First-principles data

Compound  Symmetry  System  observed  Method  Remark  Result
zinc-blende ZnO  -  -1.2% uniaxial strain along [001]  ZnO (P63mc): highest zone-centre phonon = 552 cm⁻¹ (the silent B1 mode, at 10 K, by inelastic neutron scattering, on a single crystal)  PBEsol  without LO-TO splitting  ω<sub>max</sub>(Γ) 389 cm^-1
La5Au  P4/mmm  -  -  r2SCAN+rVV10+SOC  -  mean atomic volume 32.3 A^3/atom
ordered Cd<sub>0.5</sub>Zn<sub>0.5</sub>PbAs<sub>2</sub>  No. 82  -  -  r2SCAN  -  enthalpy of formation -0.10 eV atom⁻¹
Ca6 F1 N1 Pb1 Sn1  No. 216  -  -  PBEsol  -  shear sound speed (polycrystalline) 3.041 km s⁻¹; θ<sub>D</sub> from elastic constants 350.6 K